Computed values

crystal & space group & case & experiment & theory & net magnetic moment μ [μB/atom] \\
\hline
tetragonal Mn5ZrHf4 & P4/mmm, No. 123 & moments aligned ferromagnetically & - & v2-sregTM & 0.01 \\
orthorhombic GaMnZr2Hf3Sb2 & Amm2, No. 38 & moments aligned ferromagnetically & - & vdW-DF & 0.36 \\
KFeF6 & R-3 & on the lattice of KOsF6 & - & DFT-r2SCAN & 0.38 \\
orthorhombic Cu3Co4Ru & Pmmm, No. 47 & - & - & DFT-r2SCAN & 1.15 \\
trigonal CrNaSe2 & P-3m1, No. 164 & P = 3 GPa & CrNaSe2 (R-3m) at ambient pressure: saturation moment per atom 0.75 μB (single crystal, in a saturating field, 2 K, SQUID magnetometry) & DFT-HSE06 & 0.75 \\
rhombohedral MoAsF6 & R-3, No. 148 & - & - & DFT-r2SCAN & 0.38 \\
MnPd5Si & P4/mmm & +3.6% biaxial strain in the (001) plane & - & DFT-PBEsol & 0.59 \\
UPt2Ge2 & I4/mmm & - & - & AM05 & 0.00 \\